| compound | symmetry | method | atomic volume [A^3/atom] | lab value |
|---|---|---|---|---|
| VBO₄ | P2₁, monoclinic | r²SCAN | 13.9 | - |
| Na₂LiTaNb₂O₆ | P6̄m2, hexagonal | r²SCAN | 10.5 | - |
| half-Heusler MnPtSn | F-43m | r²SCAN | 19.9 | volume = 20.48 Å³/atom (diffraction) |
| calcium magnesium germanide (Ca₂MgGe₂) | P4/mbm, tetragonal | r²SCAN | 24.1 | - |
| lanthanum magnesium antimonide (LaMg₃Sb₃) | Pnma, orthorhombic | HSEsol | 28.2 | - |
| Li₃Y₁₃O₁₀N₆ | R3m, rhombohedral | r²SCAN | 13.9 | - |
| titanium rhenium silicide (Ti₂ReSi₆) | C222, orthorhombic | r²SCAN | 13.4 | - |
| LiSr3CeMgCd4As7 | R3m | PBEsol | 24.7 | - |
| YSbO₃ | Pnma, orthorhombic | r2SCAN+rVV10 | 14.6 | - |
| cesium yttrium tin sulfide (CsYSnS₄) | P1̄, triclinic | HSEsol | 30.1 | - |
| LaCu₂CmO₄ | R3̄m, rhombohedral | r2SCAN+U | 17.5 | - |
| gadolinium tungsten molybdenum oxide (Gd₂W₂MoO₁₂) | P2₁2₁2₁, orthorhombic | HSE06 | 23.2 | - |
| Tl-In-Pb compound TlIn₂Pb | P4/mmm, tetragonal | r2SCAN+rVV10 | 27.9 | - |
| mcconnellite (cuprous chromite) | - | r2SCAN+U | 10.9 | volume = 10.91 Å³/atom (diffraction) |
| Zn₂GeSe₄ | I4̄2m, tetragonal | r²SCAN | 24.6 | - |
| Ba2CuWO6 | C2/m | r2SCAN+U | 14.0 | Ba2CuWO6 (I4/m): volume = 13.37 Å³/atom (diffraction) |